Within r2SCAN meta-GGA, LiCaFeN2 in C2/m is found to have a largest atomic moment of 1.78 μB, a magnetisation of 0.00 T and a lead of parallel spins over the best other order of -259 meV per magnetic atom.
Li2Ta4O11 in R-3c was studied in r2SCAN meta-GGA, where its energy of formation equals -3.0 eV per atom.
Within r2SCAN meta-GGA, Y3HfN4 in Cmmm is found to have a bulk modulus of 196 GPa.
cubic GeV4S8 was studied in r2SCAN meta-GGA, where its energy of formation equals -1.0 eV per atom.
Within r2SCAN meta-GGA, L12-ordered CoNi3 is found to have a density of 9.16 g/cm³, an energy above competing phases of 29 meV/atom, a cohesive energy of 4.66 eV/atom and a states at Fermi level of 1.27 per eV per atom.
Within r2SCAN meta-GGA, MnCo4Al3 in Pmmm (remark: the magnetic order is undecided) is found to have a largest atomic moment of 3.23 μB, a magnetisation of 0.59 T, a size of the spin polarisation at Fermi level of 41 % and a lead of parallel spins over the best other order of 2 meV per magnetic atom.
Ag6Ga5 in Cm was studied in r2SCAN meta-GGA, where its energy of formation equals 0.0 eV per atom.
Within r2SCAN+U, CoMnV4O12 in C2/m (remark: the magnetic order is undecided) is found to have a net moment of 0.1 μB per atom.
LiAsSe2 in Cc was studied in r2SCAN+rVV10, where its bulk modulus equals 25 GPa.
Within r2SCAN meta-GGA, the BaAg3F6(001) surface in Cmmm is found to have a surface energy of 0.3 J/m².
Within r2SCAN+rVV10, AuInTe2 in I-42m is found to have a density of 7.06 g/cm³, an energy above competing phases of 8 meV/atom and a cohesive energy of 3.14 eV/atom.
Within r2SCAN meta-GGA, the Ba3ZnO4(001) surface in Pnma is found to have a surface energy of 0.6 J/m².
In experiments on Sb2Se3 (Pnma), the density is 5.81 g/cm³ (orthorhombic, 298 K) and the cohesive energy is 2.82 eV per atom (heats of formation). Within r2SCAN+rVV10, orthorhombic antimony triselenide is found to have a density of 5.74 g/cm³, an energy above competing phases of -51 meV/atom and a cohesive energy of 3.03 eV/atom.
CuFeO3 in P212121 was studied in r2SCAN+U+rVV10, where its gain of a spin spiral over the lowest collinear order equals 0.0 meV per magnetic atom, its twist of the spin spiral equals 0 ° per nm, its angle from collinear of the spiral's nearest spins that turn equals 0.00 ° and its share of a twist's cost that competing couplings take away equals 0.00 %.
Within HSE06 hybrid DFT, Cu2MgSnTe4 in I-4 is found to have a calculated band gap of 0.7 eV.
Within r2SCAN meta-GGA, Fe10AlB3 in Fm-3m is found to have a shear modulus of 83 GPa and a Young's modulus of 216 GPa.
In the lab, ScI3 (R-3) shows a formation enthalpy of -531.7 kJ/mol (298 K) and a cohesive energy of 3.23 eV per atom (heats of formation). scandium triiodide in R-3 was studied in the RPA on formation and cohesion (on r2SCAN's orbitals), where its formation energy by the RPA equals -1.44 eV per atom and its cohesive energy by the RPA equals 3.31 eV per atom.
Experiment gives Li3PO4 (Pnma) an optical gap of 8.37 eV (single crystal, 78 K, optical absorption edge at K = 100 cm-1). Within HSE06 hybrid DFT, beta-trilithium phosphate is found to have a calculated band gap of 8.0 eV.
BaMnGeS4 in Fdd2 was studied in PBEsol+DMFT at 600 K, where its magnetic ions' share of the states at the poorer edge of that gap equals 4 %.
Within r2SCAN meta-GGA, the Mn2VAl(100) surface in Fm-3m is found to have a surface energy of 1.9 J/m².
CeTiGe in I4/mmm was studied in r2SCAN meta-GGA, where its largest atomic moment equals 1.16 μB, its magnetisation equals 0.51 T, its size of the spin polarisation at Fermi level equals 66 % and its lead of parallel spins over the best other order equals 44 meV per magnetic atom.
Within r2SCAN meta-GGA, lithium orthovanadate in Pmn21 is found to have an energy of formation of -2.6 eV per atom.
(H3O)I in R3m was studied in HSE06 hybrid DFT, where its calculated least direct gap equals 4.90 eV.
NbVP in Pnma was studied in r2SCAN meta-GGA, where its energy of formation equals -1.0 eV per atom.
Within r2SCAN, harmonic, Mg2Tc in P4/nmm is found to have a lowest optical phonon at Γ (negative if imaginary) by r2SCAN of 106 cm⁻¹, a highest phonon at Γ without the LO shift by r2SCAN of 287 cm⁻¹, a lowest phonon among the waves that double the cell (negative if imaginary) by r2SCAN of 40 cm⁻¹, a most imaginary phonon (negative, or 0 if there is none) by r2SCAN of 0 cm⁻¹, a top of the phonon spectrum by r2SCAN of 305 cm⁻¹ and a mean phonon frequency by r2SCAN of 208 cm⁻¹.
double perovskite LiLa2SbO6 was studied in r2SCAN meta-GGA, where its net moment equals 0.0 μB per atom.
When Cs2Se (phase not stated) is measured, the cohesive energy is 2.85 eV per atom (heats of formation). Within diffusion Monte Carlo on cohesion (with LDA's fixed nodes), anti-PbCl2-type caesium selenide is found to have a cohesive energy by diffusion Monte Carlo of 2.69 eV per atom.
the Heusler Co2ZrAl(110) surface was studied in r2SCAN meta-GGA, where its surface energy equals 2.2 J/m².
When BaZnF4 (Cmc21) is measured, the volume is 14.79 Å³/atom (10 K, diffraction). Within r2SCAN meta-GGA, barium zinc fluoride in Cmc21 is found to have a volume of 15 Å³ per atom.
Ca5Ga2N4 in Cmce was studied in r2SCAN meta-GGA, where its volume equals 17 Å³ per atom.
Within r2SCAN+rVV10, Bi3AsTe3 in P21/m is found to have a volume of 33 Å³ per atom.
Experimentally, HfN (Fm-3m) has a formation enthalpy of -88.2 kcal/mol (B1, 298 K). Within r2SCAN meta-GGA, rock-salt hafnium mononitride is found to have an energy of formation of -1.9 eV per atom.